Computed values

| compound | space group | method | bulk modulus [GPa] | experiment |
|---|---|---|---|---|
| TaVPt$_{6}$ | P4/mmm, no. 123 | DFT-r2SCAN | 263 | - |
| YScAl$_{2}$O$_{6}$ | I4$_{1}$/a, no. 88 | DFT-r2SCAN | 178 | - |
| Sc$_{4}$NbS$_{8}$ | R$\bar{3}$m, no. 166 | DFT-r2SCAN | 64 | - |
| MgCu2-type SrPt$_{2}$ | - | DFT-r2SCAN | 131 | - |
| Ti5Mn4 | R-3 | DFT-r2SCAN | 67 | - |
| MoOBr2 | C2/c | r2SCAN+U+rVV10 | 46 | - |
| MgB$_{4}$O$_{7}$ | P6$_{1}$22, no. 178 | r2SCAN+rVV10 | 213 | - |
| FrRbPa2Te6 | Fm-3m | r2SCAN+rVV10 | 45 | - |
| Ti3O5 | Cc | r2SCAN+U | 192 | - |
| ε-Fe$_{2}$O$_{3}$ | - | r2SCAN+U+rVV10 | 190 | Fe2O3 (epsilon, orthorhombic, Pna21): bulk modulus 173 GPa (nanostructure, synchrotron powder XRD in diamond anvil cell) |
| Ga$_{2}$Se$_{2}$S | Cc, no. 9 | r2SCAN+rVV10 | 38 | - |
| anti-CdCl2-type Cs$_{2}$O | R$\bar{3}$m, no. 166 | DFT-r2SCAN | 9 | - |
| LiFe2NbO6 | Pbcn | DFT-r2SCAN | 143 | - |
| La2CuAlO6 | R-3 | r2SCAN+U | 182 | - |
| Ti$_{5}$VNi$_{4}$ | P4/m, no. 83 | DFT-r2SCAN | 154 | - |
| Be$_{2}$V(PO$_{4}$)$_{2}$ | P$\bar{3}$c1, no. 165 | r2SCAN+U | 138 | - |
| Ni$_{4}$B$_{3}$ | Pnma, no. 62 | DFT-r2SCAN | 277 | - |
| W2ReOs2C | P-6m2 | DFT-r2SCAN | 383 | - |
| Y$_{2}$MgCo$_{5}$Ni$_{4}$ | Cm, no. 8 | DFT-r2SCAN | 129 | - |
| Ti7Ru6Os3Sb4 | R-3m | DFT-r2SCAN | 208 | - |
| ZrNb$_{2}$Fe$_{5}$ | R3m, no. 160 | DFT-r2SCAN | 155 | - |
| CaIn2 | Imma | DFT-r2SCAN | 43 | - |
| ScAl35N36 | P3m1 | DFT-r2SCAN | 208 | - |
| CdAlSbSe | R3m, no. 160 | r2SCAN+rVV10 | 55 | - |
| AcCo2Ni3 | Pmma | DFT-r2SCAN | 110 | - |
| Mn3Ni24Ge5 | R-3m | DFT-r2SCAN | 203 | - |
| CuMoO3 | R-3m | r2SCAN+U+rVV10 | 28 | - |
| Cs$_{2}$Ga$_{6}$Ge$_{3}$Te$_{14}$ | P$\bar{3}$m1, no. 164 | r2SCAN+rVV10 | 24 | - |
| CaTiO$_{3}$ | R3c, no. 161 | DFT-r2SCAN | 150 | CaTiO3 (Pnma): bulk modulus 175 GPa (ultrasonic interferometry) |
| Y$_{2}$MnFeCo$_{2}$Si$_{4}$ | P$\bar{4}$m2, no. 115 | DFT-r2SCAN | 138 | - |
| La$_{4}$Cu$_{3}$In$_{5}$ | P$\bar{6}$m2, no. 187 | DFT-PBEsol | 61 | - |
| NbV$_{2}$Mn$_{6}$ | Fmmm, no. 69 | DFT-r2SCAN | 94 | - |